Na3AlP2 (C2/c, No. 15), (001) biaxial strain, ε = -3% by r2SCAN meta-GGA => lattice constant a 8.959 Å, lattice constant b 12.78 Å, lattice constant c 6.123 Å, density 2.050 g/cm³, mean distance to the nearest neighbour 2.595 Å, shortest distance from Al to its first shell of neighbours 2.399 Å [experiment: unstrained Na3AlP2 (orthorhombic, Ibam): density 1.94 g/cm³ (calculated from X-ray cell)]
Ga3AlO6 (Cm), +1.5% uniaxial strain along [001], other dimensions held by GLLB-SC => theoretical band gap 4.69 eV [experiment: Al0.5Ga1.5O3 (alloy, monoclinic beta, C2/m): band gap 5.15 eV (film, XPS energy loss onset)]
HfSiC2 (P63mc) by DFT (PBE) => hole mass (harmonic mean over directions) 0.420 m_e
In3GaSe3S, sheet, -0.75% biaxial strain in its plane by PET-OMAD-S (machine-learned potential) => energy relative to the unstrained cell 0.873 meV/atom, mean in-plane stress, positive in tension -0.576 N/m
Mn2Se3 (R-3, No. 148) by PET-OMat-S (machine-learned potential) => volume 20.8 Å³ per atom
Sc4InN5 (I4/m), +1% biaxial strain in the (001) plane by DFT (PBEsol) => volume 11.6 Å³ per atom
ZrSi2N4 (Pm) by DFT-LDA (remark: doubtful: the k-points may have missed a band edge, or a crossing of bands) => mean electron mass 1.06 electron masses
Ti5RuAlC3 (R3m), +3% uniaxial strain along [0001], other dimensions held by MACE-MPA-0 (machine-learned potential) => energy relative to the unstrained cell 10.29 meV/atom, uniaxial stress, positive in tension 8.521 GPa
Sn2CO2, two-dimensional (2D) nanosheet by WC => theoretical smallest direct gap 0.956 eV
Na2FeAlF7 (Imma, No. 74) by PBE+U => largest spin moment on one atom 3.780 μB
WMoS2Se2 (Cm), -0.5% biaxial strain in the (100) plane by DFT-LDA => theoretical smallest direct gap 1.135 eV [experiment: WMoS2Se2 (alloy, P63/mmc): optical gap 1.74 eV (nanostructure, UV-Vis absorbance)]
Mn3Co3AsP2 (P-62m, No. 189) by PET-OMat-S (machine-learned potential) => volume 11.9 Å³ per atom
WPtS4 (P-6m2) by DFT (PBE) => density of states within about 0.2 eV of the Fermi level 0.519 states/eV per atom
MgAg6 (I4/mmm), +0.5% uniaxial strain along [100] by EAM (force field) => energy relative to the unstrained cell 0.102 meV/atom, uniaxial stress, positive in tension 0.362 GPa
SnGeSi2O8 (P3, No. 143), at 2 gigapascals by HSE06@PBE => theoretical band gap 4.92 eV
InGaSe2, sheet by DFT-LDA (remark: doubtful) => electron affinity 4.60 eV
PdSe (Fm-3m) by r2SCAN meta-GGA (remark: doubtful: it includes the strain energy of another functional's geometry) => energy of formation -0.25 eV per atom
BaMn9Ge4 (I4/mcm, No. 140) by DFT (PBE) => largest spin moment on one atom 2.120 μB
Sc2SeTe2, two-dimensional (2D) nanosheet, in-plane uniaxial ε = +2%, ⊥ shortest lattice translation by DFT (PBE) (remark: doubtful) => mean electron mass 0.56 electron masses
CaFeSi2O6 hedenbergite, ferromagnetic (001) sheets with alternating magnetization by DFT (PBEsol) => net moment 0.00 μB per atom
RbOH (P21/m, No. 11), (010) biaxial strain, ε = +0.75% by GW (G0W0@PBE) => theoretical smallest direct gap 5.828 eV
zinc-blende BP by DFT-LDA => mean electronic relative permittivity 9.203, long-wavelength refractive index (mean over directions) 3.034, birefringence (extraordinary less ordinary index) 0.000 [experiment: electronic permittivity 7.8 (300 K), refractive index 2.98 (single crystal, Brewster angle at 778 nm)]
VSnSe4 (P-3m1, No. 164) by r2SCAN+rVV10 => density of states within about 0.2 eV of the Fermi level 0.440 states/eV per atom, spin polarisation near the Fermi level 71.27 %, largest spin moment on one atom 1.526 μB
In2Al3P3As2 (R3m) by HSE06+D3(BJ) => theoretical smallest direct gap 2.345 eV
LaLuTi2O6 (P4/mmm) by r2SCAN meta-GGA => theoretical band gap 0.00 eV
Sr2ZrTiO6 (Pmm2, No. 25) by DFT (PBEsol) => theoretical band gap 2.53 eV
CoIr (P63/mmc, No. 194) by DFT (PBE) (remark: not the ground state) => Drude plasma energy (along c) 5.786 eV, resistivity times mean free path, ρλ (mean over directions) 5.482 10⁻¹⁶ Ω m², resistivity times mean free path, ρλ (in the basal plane) 5.823 10⁻¹⁶ Ω m², resistivity times mean free path, ρλ (along c) 4.908 10⁻¹⁶ Ω m²
TiVSi4 (Amm2, No. 38), (001) biaxial strain, ε = +1.2% by DFT (PBE) => density of states within about 0.2 eV of the Fermi level 0.515 states/eV per atom
YScInN3 (P3m1, No. 156), under +1.5% shear between [11-20] and [1-100] by PBE0 => theoretical band gap 2.92 eV
HfSnS4, two-dimensional (2D) nanosheet, +4.5% uniaxial strain along the shortest lattice vector, other dimensions fixed by DFT (PBEsol) => mean distance to the nearest neighbour 2.570 Å, height between the outermost atoms 2.861 Å, shortest distance from S to its first shell of neighbours 2.566 Å, longest distance from S to its first shell of neighbours 2.595 Å
HfZrAs3Se (P4mm, No. 99) by PET-OMat-S (machine-learned potential) => shear modulus (Hill average) 58.43 GPa, Young's modulus (Hill average) 149.0 GPa, elastic constant C11 170.1 GPa, elastic constant C12 98.05 GPa, elastic constant C13 61.60 GPa, elastic constant C33 209.2 GPa
ordered Hf0.5Zr0.5O2 (P21, No. 4), (100) biaxial strain, ε = +0.8% by PET-OMAD-S (machine-learned potential) => energy relative to the unstrained cell 1.760 meV/atom, mean in-plane stress, positive in tension 3.019 GPa